Computed values

| crystal | space group | case | experiment | theory | remark | result |
|---|---|---|---|---|---|---|
| In7N2PAs4 | Imm2 | at 1.5 GPa | - | DFT (r2SCAN) | - | lattice constant a 4.068 Å; lattice constant b 4.070 Å; lattice constant c 39.48 Å; density 5.908 g/cm³; mean distance to the nearest neighbour 2.439 Å; shortest distance from As to its first shell of neighbours 2.579 Å |
| Hf2CrSi2 | C2/m | spins ferromagnetic | - | DFT (r2SCAN) | - | lattice constant a 10.14 Å; lattice constant b 3.832 Å; lattice constant c 9.475 Å; density 9.528 g/cm³; mean distance to the nearest neighbour 2.498 Å; β of the conventional cell 118.2 ° |
| Y6As2Sb3Bi | C2/m | -1% biaxial strain in the (001) plane | - | DFT (r2SCAN) | - | lattice constant a 18.61 Å; lattice constant b 4.264 Å; lattice constant c 8.698 Å; density 6.207 g/cm³; mean distance to the nearest neighbour 2.967 Å; shortest distance from As to its first shell of neighbours 2.914 Å |
| CoNiAl2 | Pmma | +1% biaxial strain in the (010) plane | - | DFT (r2SCAN) | - | lattice constant a 4.081 Å; lattice constant b 2.782 Å; lattice constant c 8.180 Å; density 6.136 g/cm³; mean distance to the nearest neighbour 2.458 Å; shortest distance from Co to its first shell of neighbours 2.450 Å |
| HfNi2Si2 | I4/mmm | - | - | DFT (r2SCAN) | - | lattice constant a 3.722 Å; lattice constant c 9.607 Å; density 8.784 g/cm³; mean distance to the nearest neighbour 2.370 Å; shortest distance from Si to its first shell of neighbours 2.244 Å; longest distance from Si to its first shell of neighbours 2.295 Å |
| MnFeRhGe | F-43m | -1.6% biaxial strain in the (111) plane | - | DFT (PBEsol) | - | lattice constant a 5.784 Å; density 9.832 g/cm³; mean distance to the nearest neighbour 2.484 Å; shortest distance from Fe to its first shell of neighbours 2.480 Å; longest distance from Fe to its first shell of neighbours 2.577 Å; strain normal to the (111) plane 1.357 % |
| Hg3ZnSe4 | Amm2 | +0.5% biaxial strain in the (100) plane | - | DFT (r2SCAN) | - | lattice constant a 4.245 Å; lattice constant b 8.616 Å; lattice constant c 12.22 Å; density 7.302 g/cm³; mean distance to the nearest neighbour 2.576 Å; shortest distance from Hg to its first shell of neighbours 2.649 Å |
| Ba2SrCu3As3 | R32 | R32 order with 67% unlike pairs | - | DFT (r2SCAN) | - | lattice constant a 7.417 Å; lattice constant c 13.73 Å; density 5.924 g/cm³; mean distance to the nearest neighbour 2.750 Å |
| Y2W | I4/mmm | at 2 GPa | - | DFT (r2SCAN) | - | lattice constant a 3.339 Å; lattice constant c 13.76 Å; density 7.829 g/cm³; mean distance to the nearest neighbour 2.999 Å; shortest distance from Y to its first shell of neighbours 2.999 Å; longest distance from Y to its first shell of neighbours 2.999 Å |
| MnAl2TiO6 | R3 | +0.5% biaxial strain in the (0001) plane | - | hybrid DFT (HSE06) | not the ground state | lattice constant a 4.994 Å; lattice constant c 13.25 Å; density 4.399 g/cm³; mean distance to the nearest neighbour 1.903 Å; shortest distance from O to its first shell of neighbours 1.855 Å; longest distance from O to its first shell of neighbours 2.322 Å |
| TaCu6Al5 | Cmmm | +0.8% biaxial strain in the (001) plane | - | DFT (r2SCAN) | - | lattice constant a 4.105 Å; lattice constant b 12.62 Å; lattice constant c 6.216 Å; density 7.191 g/cm³; mean distance to the nearest neighbour 2.521 Å; shortest distance from Ta to its first shell of neighbours 2.665 Å |
| PdZnIn4 | P4/mmm | - | - | DFT (PBEsol) | - | lattice constant a 4.524 Å; lattice constant c 6.452 Å; density 7.936 g/cm³; mean distance to the nearest neighbour 2.765 Å |
| LiCuZnHfS4 | P222 | - | - | hybrid DFT (HSE06) | - | lattice constant a 5.409 Å; lattice constant b 5.513 Å; lattice constant c 5.551 Å; density 4.441 g/cm³; mean distance to the nearest neighbour 2.365 Å; shortest distance from Li to its first shell of neighbours 2.401 Å |
| Ba4YSbO8 | Cmmm | - | - | DFT (r2SCAN) | - | lattice constant a 5.933 Å; lattice constant b 13.51 Å; lattice constant c 5.961 Å; density 6.172 g/cm³; mean distance to the nearest neighbour 2.226 Å |
| ZrTi6C2N5 | Cm | - | - | DFT (r2SCAN) | - | lattice constant a 9.682 Å; lattice constant b 4.315 Å; lattice constant c 6.867 Å; density 5.526 g/cm³; mean distance to the nearest neighbour 2.105 Å; β of the conventional cell 98.23 ° |
| HfNi7 | P-6m2 | - | - | DFT (PBEsol) | - | lattice constant a 5.076 Å; lattice constant c 4.093 Å; density 10.71 g/cm³; mean distance to the nearest neighbour 2.465 Å; shortest distance from Ni to its first shell of neighbours 2.393 Å; longest distance from Ni to its first shell of neighbours 2.683 Å |
| HfZrO4 (hafnium zirconate) | P4/nmm | - | - | DFT (r2SCAN) | - | lattice constant a 3.579 Å; lattice constant c 10.13 Å; density 8.542 g/cm³; mean distance to the nearest neighbour 2.189 Å |
| W2VSe4Te2 | P3m1 | -2% biaxial strain in the (0001) plane | - | rVV10 | - | lattice constant a 3.356 Å; lattice constant c 21.00 Å; density 8.024 g/cm³; mean distance to the nearest neighbour 2.614 Å; shortest distance from V to its first shell of neighbours 2.693 Å; longest distance from V to its first shell of neighbours 2.696 Å |
| Cr4CP3 | C2 | at 8 GPa | - | DFT (r2SCAN) | - | lattice constant a 8.037 Å; lattice constant b 7.669 Å; lattice constant c 5.801 Å; density 6.225 g/cm³; mean distance to the nearest neighbour 2.120 Å; shortest distance from Cr to its first shell of neighbours 2.011 Å |
| ZrSn2PtSe8 | P2/m | at 3 GPa | - | HSE06+D3 | - | lattice constant a 5.856 Å; lattice constant b 7.350 Å; lattice constant c 6.503 Å; density 6.855 g/cm³; mean distance to the nearest neighbour 2.572 Å; shortest distance from Se to its first shell of neighbours 2.482 Å |
| Ti2Ni4ZnAl | P-3m1 | -3.6% uniaxial strain along [1-100] | - | DFT (r2SCAN) | - | lattice constant a 3.896 Å; lattice constant c 7.638 Å; density 6.834 g/cm³; mean distance to the nearest neighbour 2.391 Å; shortest distance from Zn to its first shell of neighbours 2.349 Å; longest distance from Zn to its first shell of neighbours 2.393 Å |
| Sr2WTiO6 | C2/m | -1.6% uniaxial strain along [100] | - | DFT (PBEsol) | - | lattice constant a 9.667 Å; lattice constant b 5.580 Å; lattice constant c 5.540 Å; density 6.927 g/cm³; mean distance to the nearest neighbour 2.108 Å; shortest distance from O to its first shell of neighbours 1.949 Å |
| AgSbS16F6 | C2/c | at 1.5 GPa | AgSbS16F6 (C2/c): a = 17.535, b = 7.846, c = 15.675 Å (single crystal, single-crystal X-ray diffraction, on the paper's own axes) | r2SCAN+D3(BJ) | - | lattice constant a 16.66 Å; lattice constant b 7.651 Å; lattice constant c 15.20 Å; density 3.009 g/cm³; mean distance to the nearest neighbour 2.027 Å; shortest distance from Sb to its first shell of neighbours 1.889 Å |
| C6Cl4S4 | P21/c | +2.4% uniaxial strain along [001] | - | r2SCAN+D3(BJ) | - | lattice constant a 8.881 Å; lattice constant b 3.823 Å; lattice constant c 16.77 Å; density 2.014 g/cm³; mean distance to the nearest neighbour 1.561 Å; shortest distance from S to its first shell of neighbours 1.745 Å |